Calculated properties

PBEsol run on Ba₄BiAsSb₂O₁₂ [I4/mmm], under uniaxial strain of -1% in the [001] direction finished: lattice parameter a = 5.917 angstrom, unit-cell parameter c = 16.73 angstrom, crystallographic density Dx = 7.192 g/cm^3, average distance from each atom to its closest neighbor = 2.180 angstrom, shortest bond length from Ba to its first coordination sphere = 2.935 angstrom, largest Ba–ligand distance in the first coordination shell = 2.989 angstrom
optB88-vdW run on Ge3S2Se [P-3m1] (remark: without LO-TO splitting) finished: ω_max(Γ) = 245 1/cm
WC run on hcp Ru [P63/mmc], at 16 GPa finished: atomic volume = 12.9 A^3/atom; vs experiment: Ru (P63/mmc) at ambient pressure: volume 13.55 Å³/atom (diffraction)
PBEsol run on ordered In₀.₇₅Ga₀.₂₅N [P4̄3m], +1.5% (001) biaxial strain, out-of-plane dimension fixed finished: average distance from each atom to its closest neighbor = 2.063 angstrom, shortest bond length from N to its first coordination sphere = 1.996 angstrom, largest N–ligand distance in the first coordination shell = 2.176 angstrom
PBEsol run on L12-ordered Pt₃Ni finished: C44 = 121.9 GPa, largest local spin magnetic moment μ_spin = 0.710 μ_B, ν_VRH = 0.336, polycrystalline longitudinal elastic wave velocity vl = 4.596 km/s, shear sound speed (polycrystalline) = 2.283 km/s, Debye temperature ΘD from the average sound velocity = 316.6 K
PBE run on rock-salt LaP finished: crystallographic density Dx = 5.098 g/cm^3, average distance from each atom to its closest neighbor = 3.025 angstrom, lattice parameter a = 6.049 angstrom, ⟨d⟩ from the P site to its 6 NNs = 3.025 angstrom; vs experiment: density 5.18 g/cm³ (cubic), a = 6.013 Å (NaCl type)
PBE run on ordered W₀.₂₅Mo₀.₇₅N [P3̄m1] finished: atomic volume = 10.1 A^3/atom
rVV10 run on Ge₂Sb₂S₅ [Cm] (remark: doubtful: it includes the strain energy of another functional's geometry) finished: heat of formation = -0.34 eV atom⁻¹
rev-vdW-DF2 run on PbSnBr₄ [C2/m] finished: atomic volume = 35.1 A^3/atom
PBE run on MnNi₂ [P3̄m1] finished: bulk modulus = 245 GPa
revPBE run on GaAlCO [P3m1] finished: heat of formation = -0.79 eV atom⁻¹
SevenNet-0 (machine-learned potential) run on ordered Hf₀.₅Zr₀.₅Ta₁.₅Nb₀.₅C₃ [Cm], under uniaxial strain of +0.75% in the [001] direction finished: atomic volume = 11.8 A^3/atom